DFT results

| Crystal | Symmetry | System | Theory | Remark | Result | measured |
|---|---|---|---|---|---|---|
| hafnon (hafnium silicate) | - | - | PBEsol | - | polycrystalline shear modulus in the Voigt-Reuss-Hill approximation 111.0 GPa; VRH Young's modulus 287.8 GPa; second-order elastic constant C$_{11}$ 441.3 GPa; second-order elastic constant C$_{12}$ 73.41 GPa; second-order elastic constant C$_{13}$ 152.9 GPa; second-order elastic constant C$_{33}$ 491.9 GPa | Young's modulus = 297 GPa (powder, nanoindentation) |
| YTi2Ga4 | I4/mmm | - | AM05 | - | calculated E$_{gap}$ 0.00 eV | - |
| NiAg$_{5}$ | Cmmm | +0.75% biaxial strain parallel to (001) | r²SCAN | - | volume 16.2 Å^3/atom | - |
| BeAgAuSiS4 | I-4 | - | PBEsol | doubtful | directional harmonic mean hole mass ⟨1/m$_{h}$*⟩⁻¹ 0.902 m0 | - |
| LiPbCl$_{3}$ | Pm | - | SevenNet-0 (machine-learned potential) | - | B$_{0}$ 12 GPa | - |
| Al$_{3}$ScO$_{6}$ | R-3 | - | MACE-MPA-0 (machine-learned potential) | - | second-order elastic constant C$_{44}$ 106.1 GPa; Poisson's ratio (Hill) 0.322; longitudinal sound velocity v$_{l}$ (polycrystalline) 8.818 km/s; S-wave velocity of the polycrystalline material 4.515 km/s; θ$_{D}$ from elastic constants 701.0 K | - |
| RbMg$_{4}$As$_{3}$ | P4/mmm | - | HSE06 | - | calculated min. direct gap 1.955 eV; directional harmonic mean hole mass ⟨1/m$_{h}$*⟩⁻¹ 0.707 m0 | - |
| Ba$_{3}$Ti$_{2}$O$_{7}$ | I4/mmm | - | r2SCAN+D3(BJ)-ATM | - | wavenumber of the lowest-lying optical phonon at the Brillouin zone centre (negative if imaginary) -148.7 cm-1; orientationally averaged electronic relative permittivity ε$_{r}$,∞ 5.156; polarization-averaged long-wavelength refractive index 2.271 | - |
| In$_{2}$N | I4$_{1}$/amd | constrained to the Sc$_{2}$N lattice | r²SCAN | - | mean density of states in a window of roughly ±0.2 eV centred on E$_{F}$ 0.417 states/eV per atom | - |
| TiZrMoIr | F-43m | - | PBEsol | - | mean density of states in a window of roughly ±0.2 eV centred on E$_{F}$ 0.833 states/eV per atom; average Fermi velocity 3.650 10⁵ m/s; polycrystalline shear modulus in the Voigt-Reuss-Hill approximation 86.39 GPa; VRH Young's modulus 227.4 GPa; second-order elastic constant C$_{11}$ 354.2 GPa; second-order elastic constant C$_{12}$ 132.1 GPa | - |
| InYAl$_{4}$ | P-3m1 | - | SCAN | - | volume 19.8 Å^3/atom | - |
| PdPt$_{2}$TeS$_{4}$Se | P1 | - | r2SCAN+rVV10 | - | mean density of states in a window of roughly ±0.4 eV centred on E$_{F}$ 0.263 states/eV per atom | - |
| AsSe$_{5}$F | P1 | - | LDA | doubtful: it includes the strain energy of another functional's geometry | E$_{form}$ -0.31 eV per atom | - |
| Hf$_{2}$WSn$_{3}$ | R-3m | - | PET-OMAD-S (machine-learned potential) | - | E$_{form}$ 0.17 eV per atom | - |
| LiZrNO | Pmmn | - | r2SCAN+D3(BJ) | - | E$_{form}$ -2.37 eV per atom | - |
| CuCl$_{3}$ | C2/m | -3.6% uniaxial strain parallel to [001] | PBEsol+DMFT | - | max. long-lived d moment (PM state) 0.064 μ_B; max. d-shell μ$_{inst}$ 0.497 μ_B; ratio of the quasiparticle effective mass to the band mass 1.023 | - |
| Cs$_{2}$RbRhCl$_{6}$ | Fm-3m | - | HISS+SOC | - | calculated min. direct gap 4.359 eV | - |
| Na$_{2}$InGaSe$_{4}$ | I-42m | - | PBEsol | - | directional harmonic mean hole mass ⟨1/m$_{h}$*⟩⁻¹ 1.138 m0; polycrystalline shear modulus in the Voigt-Reuss-Hill approximation 5.18 GPa; VRH Young's modulus 14.80 GPa; second-order elastic constant C$_{11}$ 40.11 GPa; second-order elastic constant C$_{12}$ 36.75 GPa | - |
| In$_{5}$AlSb$_{4}$As$_{2}$ | P3m1 | - | PET-MAD-S 1.6 (machine-learned potential) | - | B$_{0}$ 48 GPa | - |
| CrB-type YGe | Cmcm | - | PBEsol | - | mean density of states in a window of roughly ±0.2 eV centred on E$_{F}$ 0.493 states/eV per atom; average Fermi velocity 4.625 10⁵ m/s | - |
| Li2BaTiO4 | I-42m | +0.75% uniaxial strain along [001] | r²SCAN | without LO-TO splitting | highest Γ-point phonon frequency 726 cm-1 | - |
| RbCu$_{3}$TeSe | P3m1 | - | WC | without LO-TO splitting | highest Γ-point phonon frequency 338 cm-1 | - |
| AgHg$_{2}$Ga | R3m | - | LDA | - | mean density of states in a window of roughly ±0.2 eV centred on E$_{F}$ 0.287 states/eV per atom; average Fermi velocity 9.370 10⁵ m/s | - |
| Sr$_{4}$TeSe$_{3}$ | R-3m | - | r2SCAN+D3(BJ) | - | wavenumber of the lowest-lying optical phonon at the Brillouin zone centre (negative if imaginary) 58.78 cm-1; orientationally averaged electronic relative permittivity ε$_{r}$,∞ 4.931; polarization-averaged long-wavelength refractive index 2.221; birefringence Δn (n$_{e}$ − n$_{o}$) -0.007 | - |